Calculated properties

ZrNiGa [Pnma] (spin-restricted) was studied in DFT (PBE), where its bulk modulus equals 140 GPa.
ErMgNi4 [F-43m] was studied in DFT (PBE), where its volume equals 14.2 Å³/atom.
Within PBEsol+DMFT at 600 K, paramagnetic, Sr2MnRuO6 [I4/m] (double counting: following, kelvin: 600) is found to have a gap of the paramagnet by DMFT of 0.4 eV, a paramagnet's largest lasting local moment along one axis by DMFT of 3.8 μB and a largest instantaneous local moment along one axis by DMFT of 3.91 μB.
Within DFT (PBE), CeB3CN3 [P-62c] is found to have an energy of formation of -0.85 eV/atom.
Zr2MnGa3 [P63/mmc] was studied in r2SCAN meta-GGA, where its volume equals 17.0 Å³/atom.
Within r2SCAN+rVV10, Bi2TeSe2 [Pnma] is found to have a volume of 31.4 Å³/atom. In experiments on Bi2TeSe2 (R-3m), the volume is 29.43 Å³/atom (diffraction).
Lu3O4F [Cmc21] was studied in r2SCAN meta-GGA, where its theoretical least direct gap equals 3.43 eV.
half-Heusler LaPdBi was studied in r2SCAN meta-GGA, where its density equals 9.09 g/cm³, its energy above competing phases equals -95 meV/atom and its cohesive energy equals 4.54 eV/atom.
Within DFT (PBE), CsLuSe2 [P63/mmc] is found to have a density of 6.09 g/cm³, an energy above competing phases of -61 meV/atom and a cohesive energy of 4.20 eV/atom.
Within r2SCAN+U, Ni7O8 [Cmmm] is found to have a volume of 9.6 Å³/atom.
CaCdSn [P63mc] was studied in DFT (PBE), where its volume equals 27.1 Å³/atom.
Within DFT (PBE), TiNbMo [P-3m1] is found to have a volume of 16.7 Å³/atom.